Calculated properties

We ran vdW-DF on the (0 0 1) surface of Sr2AgO4 (strontium silver oxide) [I4/mmm] (12.5 Å thick) (remark: doubtful) and found that its specific surface energy is 0.80 J m⁻².
When a neutral Sn vacancy in Sc3SnC [Pm-3m] (35-atom cell) is calculated with LAK, the density of states N(E) averaged over approximately EF ± 0.4 eV is 0.551 states/eV per atom.
We ran PBEsol on the (0 1 0) surface of Ga2AlN3 (gallium aluminum nitride) [Immm] (4.2 Å thick) and found that its E_vac − E_CBM is 3.23 eV.
When the (001) surface of rock-salt HfN [Fm-3m] (6.8 Å film) is calculated with PBE (remark: doubtful: it includes the strain energy of another functional's geometry), the specific surface energy is 1.35 J m⁻².
We ran PBEsol on a neutral Hf-on-Zr antisite (site 2 of 2) in HfZr3O8 [Amm2] (24-atom cell) and found that its mean outward NN displacement Δr around the defect is -0.007 Å and its maximum host-atom displacement is 0.010 Å.
When a two-dimensional (2D) nanosheet of ordered WSe1.5Te0.5 [Pmn2_1] (number of layers: 2) is calculated with r²SCAN (remark: doubtful), the E_vac − E_CBM is 3.38 eV.
We ran PBEsol on substitutional boron (B_C) in carbon [R-3m] (+0.5% biaxial strain in the (111) plane, 1/32 doping) and found that its energy of substitution is 1.12 eV.
When a (110) thin film of tungsten (approximately 13 Å thick, with Ag on the outermost W sites) is calculated with PBEsol, the density of states N(E) averaged over approximately EF ± 0.2 eV is 0.636 states/eV per atom.
We ran LDA on a sheet of CoPAs2Cl2 [C2] (2 layers) and found that its max. atomic spin moment ms is 1.442 μ_B.
When a two-dimensional (2D) nanosheet of ThTe2I2 [C2/m] (number of layers: 2) is calculated with rVV10, the E_vac − E_CBM is 4.60 eV.
When a neutral indium vacancy (V_In) (site 1 of 3) in ordered In0.5Al0.5Sb [P3m1] (36-atom supercell) is calculated with PBE (remark: doubtful: the moment doesn't fit the electron count, so bands are partly filled on this k-mesh), the theoretical energy of the lowest unoccupied state relative to the highest occupied state is 0.000 eV.
We ran PBE on a neutral manganese vacancy (V_Mn) in Mn-Au compound MnAu2 [I4/mmm] (27-atom supercell) and found that its density of states N(E) averaged over approximately EF ± 0.4 eV is 0.395 states/eV per atom, its spin polarization near the Fermi level is -19.05 %, its net spin magnetic moment per cell is 31.95 μ_B and its max. atomic spin moment ms is 3.904 μ_B.
When the (0 0 1) surface of Mg2ZnO3 (magnesium zinc oxide) [Immm] (18.2 Å thick) is calculated with HSE06, the ionisation energy is 5.28 eV.
When the (100) surface of C54 TiSi2 [Fddd] (9.5 Å film) is calculated with r²SCAN+D3(BJ), the density of states N(E) averaged over approximately EF ± 0.2 eV is 0.481 states/eV per atom.
When a two-dimensional (2D) nanosheet of ordered MoS1.5Se0.5 [P2_1/m] (1-layer-thick film) is calculated with r²SCAN+D3(BJ), the theoretical minimum direct band gap is 1.744 eV.
We ran LDA on the (110) surface of Ni3Zn2Ga [P4/mmm] (5.9 Å film) (remark: doubtful: it includes the strain energy of another functional's geometry) and found that its specific surface energy is 1.89 J m⁻².
We ran BLYP on the Ta-W-Mo compound TaWMo [P3m1] and found that its theoretical VBM–CBM gap is 0.00 eV.
When a neutral tungsten vacancy (V_W) (next to 3 S and 3 Se) in ordered W0.5Mo0.5S1.75Se0.25 [P3m1] (36-atom cell, chemical potentials of the pure elements) is calculated with rev-vdW-DF2, the formation enthalpy is 5.10 eV.
We ran PBE+D3(BJ) on a sheet of Sn3S5Se [Cm] (2 layers) (remark: doubtful) and found that its E_vac − E_CBM is 5.12 eV.
We ran PBEsol on the (0 0 1) surface of karrooite (magnesium dititanate) (5.0 Å thick) and found that its specific surface energy is 1.36 J m⁻².
When a neutral Ga vacancy (site 1 of 3) in InGaN2 [Cm] (36-atom cell) is calculated with PBEsol, the mean outward NN displacement Δr around the defect is 0.281 Å and the maximum host-atom displacement is 0.327 Å.
We ran SevenNet-l3i5 (machine-learned potential) on a neutral carbon vacancy (V_C) (site 1 of 2) in ordered Si2.5Ge1.5C [Cm] (30-atom cell, chemical potentials of the pure elements) (remark: doubtful: it relaxed to a cell whose proportions differ from the given one's by over 8%) and found that its formation enthalpy is 1.47 eV.
We ran LDA on Pt5InSi [P4/mmm] (remark: doubtful) and found that its density of states N(E) averaged over approximately EF ± 0.4 eV is 0.386 states/eV per atom.
We ran PBEsol on the (0 1 0) surface of ordered Ge0.5Si0.5O2 [Cmmm] (12.3 Å thick) and found that its E_vac − E_CBM is 5.49 eV.
In experiments on InSe (layered, R3m), the electron affinity is 4.45 eV (few layers). We ran LDA on a two-dimensional (2D) nanosheet of beta-indium monoselenide (number of layers: 2) and found that its E_vac − E_CBM is 4.70 eV.
When the (1 1 1) surface of cobalt [Fm-3m] (8.0 Å thick) is calculated with PBEsol, the density of states N(E) averaged over approximately EF ± 0.2 eV is 0.755 states/eV per atom, the spin polarization near the Fermi level is -61.09 % and the max. atomic spin moment ms is 1.776 μ_B.
We ran PBE on the (0 0 1) surface of HfTa2C3 (hafnium tantalum carbide) [Immm] (14.4 Å thick) and found that its average distance from each atom to its closest neighbor is 2.223 Å, its separation of the film's two opposite outermost atomic planes is 12.90 Å and its shortest interatomic distance d_min is 2.119 Å.
We ran PBEsol on the Ir-Cu-Al compound IrCuAl2 [P4/mmm] and found that its enthalpy of formation is -0.58 eV/atom.
In the lab, AgI (F-43m) shows a band gap of 2.8 eV (zincblende). We ran r²SCAN+rVV10 on gamma-silver(I) iodide and found that its theoretical largest spacing between adjacent energy levels near the Fermi level is 1.747 eV and its theoretical energy of the lowest unoccupied state relative to the highest occupied state is 1.747 eV.
When the (100) surface of GeSi5 [Imm2] (3.9 Å film, hydrogen-capped) is calculated with LDA, the theoretical VBM–CBM gap is 1.99 eV.
We ran r²SCAN on Ga substituting for Zn in ZnTe [F-43m] (1 in 16) and found that its a-axis length is 6.139 Å, its average distance from the dopant site to its 4 nearest neighbors is 2.775 Å and its volume change per atom is 1.243 %.
We ran WC on indium incorporated on the germanium sublattice (In_Ge) (site 6 of 11) in Ge11Si3 [P1] (site fraction 1/22) and found that its theoretical energy of the lowest unoccupied state relative to the highest occupied state is 0.000 eV.